First-principles data

GFN1-xTB (tight binding) predicts that indium aluminum phosphide (InAlP2) [No. 115] (uniaxial [001] strain of +1%) has a cell volume per atom of 23.8 Å³/atom. DFT (r2SCAN) predicts that strontium magnesium tungsten oxide (Sr2MgWO6) [No. 87] has a cell volume per atom of 12.4 Å³/atom. DFT-PBE predicts that ZnWO3 [R-3c] has a cell volume per atom of 10.9 Å³/atom. Experimentally, NiAs (P63/mmc) at ambient pressure has a volume of 14.07 Å³/atom (diffraction). r2SCAN+rVV10 predicts that nickeline (NiAs) (P = 10 GPa) has a cell volume per atom of 13.2 Å³/atom. SevenNet-l3i5 (machine-learned potential) gives CdZnGa4O8 [F-43m] (-1.2% biaxial strain in the (110) plane) a cell volume per atom of 11.3 Å³/atom. DFT-PBE predicts that hafnium zirconium oxide (HfZrO4) [No. 115] (uniaxial [001] strain of +1%) has a cell volume per atom of 11.5 Å³/atom. DFT-PBEsol gives titanium molybdenum nitride (TiMoN) [No. 156] a cell volume per atom of 12.0 Å³/atom. PW91 predicts that PbSrHfTiO6 [No. 25] has a cell volume per atom of 13.6 Å³/atom. DFT-PBE predicts that chromium iron carbide (Cr3Fe3C) [No. 227] has a cell volume per atom of 10.3 Å³/atom. When SnSb (Fm-3m) is measured, the volume is 28.79 Å³/atom (diffraction). DFT-PBEsol predicts that rock salt SnSb has a cell volume per atom of 28.2 Å³/atom. As measured, HfSi (Pnma) at ambient pressure has a volume of 16.97 Å³/atom (diffraction). DFT-PBE gives hafnium silicide (HfSi) [No. 194] (P = 1.5 GPa) a cell volume per atom of 19.9 Å³/atom. Measurements on Sn (Fd-3m) find a volume of 34.19 Å³/atom (diffraction). DFT-PBEsol gives diamond cubic Sn a cell volume per atom of 34.8 Å³/atom.